When intermetallic YRhZn$_4$ (space group F$\bar{4}$3m) is calculated with CAM-B3LYP, the volume is 16 Å³ per atom.
When Ba2SO5 (space group C2) is calculated with DFT-PBEsol, the volume is 18 Å³ per atom.
Experimentally, CdSe (P63mc) has a volume of 28.05 Å³/atom (diffraction). When wurtzite cadmium(II) selenide (space group P6$_3$mc) is calculated with DFT-r2SCAN, the volume is 29 Å³ per atom.
We ran r²SCAN+rVV10 on Ca2MgRh3 (space group P63/mmc) and found that its volume is 18 Å³ per atom.
We ran DFT-r2SCAN on Sr2Zr2Sb2OF2 (space group I4/mmm) and found that its volume is 22 Å³ per atom.
We ran DFT-r2SCAN on Cl$_2$H$_3$Rb$_5$ (space group C2/m) and found that its volume is 31 Å³ per atom.
We ran PET-OMat-S (machine-learned potential) on intermetallic Ta$_3$MoRh$_2$Co$_2$ (space group Fmm2) and found that its volume is 15 Å³ per atom.
When Ga$_3$InSe$_2$Te$_2$ (space group P1) is calculated with rev-vdW-DF2, the volume is 29 Å³ per atom.
When Ag4TaNb3O12 (space group Im-3m) is calculated with DFT-r2SCAN, the volume is 12 Å³ per atom.
When AtBaH (space group P4/nmm) is calculated with DFT-r2SCAN, the volume is 31 Å³ per atom.
We ran r²SCAN+rVV10 on TaNiGe (tantalum nickel germanide) (space group Pnma) and found that its volume is 14 Å³ per atom.
We ran DFT-r2SCAN on SrPb$_4$Se$_5$ (strontium lead selenide) (space group Immm) and found that its volume is 30 Å³ per atom.
We ran DFT (LDA) on K$_2$CaBr$_4$ (potassium calcium bromide) (space group C2/m) and found that its volume is 30 Å³ per atom.
We ran DFT-r2SCAN on AlBNP (space group P3m1) and found that its volume is 11 Å³ per atom.
We ran DFT-PBEsol on Ga2AsSb (space group P21) and found that its volume is 21 Å³ per atom.
When Ta$_3$NbO$_{10}$ (tantalum niobium oxide) (space group Pm) is calculated with DFT-PBEsol, the volume is 17 Å³ per atom.
We ran DFT-HSE06 on intermetallic BaMg$_2$PtAu (space group Fmm2) and found that its volume is 24 Å³ per atom.
We ran HSE06+D3 on Be$_3$S$_2$Se (space group C2/m) and found that its volume is 17 Å³ per atom.
When intermetallic ScCuGa (space group Pnma) is calculated with PET-MAD-S 1.6 (machine-learned potential), the volume is 16 Å³ per atom.
We ran DFT-r2SCAN on AlBAs2 (space group P-4m2) and found that its volume is 18 Å³ per atom.
We ran EAM (force field) on intermetallic Ta$_4$Mo (space group I4/mmm) and found that its volume is 17 Å³ per atom.
As measured, ZrMo2O8 (C2/c) has a volume of 13.00 Å³/atom (diffraction). We ran DFT-PBEsol on ZrMo$_2$O$_8$ (zirconium(IV) molybdate) (space group C2/m) and found that its volume is 16 Å³ per atom.
When Ge$_4$Se$_3$Te (space group P2$_1$/m) is calculated with DFT (LDA) (remark: doubtful: it relaxed to a cell whose proportions differ from the given one's by over 8%), the volume is 22 Å³ per atom.
When TiIrCoSi (titanium iridium cobalt silicide) (space group F$\bar{4}$3m) is calculated with DFT-PBEsol (remark: not the ground state), the volume is 13 Å³ per atom.
We ran PET-OMat-S (machine-learned potential) on intermetallic Ba$_8$Mg (space group I4/mmm) and found that its volume is 58 Å³ per atom.
When MoRhP (space group Pnma) is calculated with DFT-r2SCAN, the volume is 14 Å³ per atom.
We ran DFT-HSE06 on BaCa3Sr4Cd8 (space group R3m) and found that its volume is 37 Å³ per atom.
We ran DFT-PBEsol on intermetallic TiCo$_5$ (space group Cm) and found that its volume is 11 Å³ per atom.
When CaCu$_3$Ge$_2$O$_{12}$Si$_2$ (space group C2/m) is calculated with B3LYP, the volume is 9 Å³ per atom.
We ran DFT (LDA) on CsSrTeF (space group P4/nmm) and found that its volume is 29 Å³ per atom.
When Mo$_2$SSe$_4$TeW (space group Cm) is calculated with rev-vdW-DF2, the volume is 21 Å³ per atom.
We ran DFT-r2SCAN on BiLa$_2$N (space group P4/nmm) and found that its volume is 28 Å³ per atom.